Calculated properties

According to r2SCAN, a neutral F monovacancy (VF) (5-fold site) in Fr2ZnF5 [P4/mmm, #123] (32 atoms per supercell, pure elements as reference) has a formation energy of 0.50 eV.
According to HSE06, a (1 0 0) slab of Pd2Ni [I4/mmm, #139] (4.1 Å thick film) has a net magnetic moment of 0.60 μB/atom.
At the r2SCAN+rVV10 level, a (1 0 0) slab of calcium nitride [C2/m, #12] (19.4 Å thick film) shows a calculated band gap of 0.73 eV. As measured, bulk Ca3N2 (α, anti-bixbyite, Ia-3) has a band gap of 1.55 eV.
According to PBEsol, Ca3Pd2 [P4/mbm] has a lowest optical phonon at the zone centre (negative if imaginary) of 68.98 cm⁻¹.
At the r2SCAN level, a (1 0 0) slab of CaPdZn2Ge [Imm2, #44] (8.3 Å thick film) shows a surface energy of 0.95 J/m2.
At the WC level, ZrO2 [P42/nmc] shows a volume of 11.1 Å³/atom. In experiments on it, the volume is 11.13 Å³/atom (diffraction).
At the r2SCAN+D3(BJ) level, N on the O site (N_O) (site 3 of 3) in BeV2O6 [C2, #5] (2.78% N doping) shows a net spin moment of the cell of 1 μB and a largest spin moment on one atom of 0.674 μB.
According to GAM, SrLaIr [P3m1, #156] has a density of states within about 0.4 eV of the Fermi level of 0.580 states/eV per atom.
According to r2SCAN+SOC, the (10-10) surface of CaCuIn [P-62m] (6.4 Å film) (remark: doubtful: it includes the strain energy of another functional's geometry) has a surface energy of 0.93 J/m2.
According to HSE06, a (11-20) slab of InGaNAs [R3m, #160] (9.3 Å thick film) has a calculated smallest direct gap of 0.444 eV.
According to vdW-DF-cx, a (1 0 0) slab of Sc2Cr2CSi2 [C2/m, #12] (12.7 Å thick film) has a density of states within about 0.2 eV of the Fermi level of 0.590 states/eV per atom, a spin polarisation near the Fermi level of 12.80 % and a largest spin moment on one atom of 2.914 μB.
At the PET-OMat-S (machine-learned potential) level, VWMoGe6 [Fmm2, #42] shows a bulk modulus of 149 GPa.